When ZrAl₂BaO₆ (P4/mmm) is calculated with GW (G₀W₀@PBEsol), the calculated smallest valence-to-conduction band gap at the same k-point is 3.665 eV.
When Ba2OI2 (Cmmm) (+1% uniaxial strain along [010]) is calculated with AM05, the calculated smallest valence-to-conduction band gap at the same k-point is 2.566 eV.
In the lab, SrHfO3 (Pnma) shows a band gap of 6.1 eV (film, spectroscopic ellipsometry). When cubic perovskite strontium hafnate (at a pressure of 12 GPa) is calculated with PBE+U, the calculated smallest valence-to-conduction band gap at the same k-point is 4.070 eV.
We ran DFT (PBEsol) on Rb2CuSbCl6 (P-3m1) (at 6 GPa) and found that its calculated smallest valence-to-conduction band gap at the same k-point is 1.658 eV.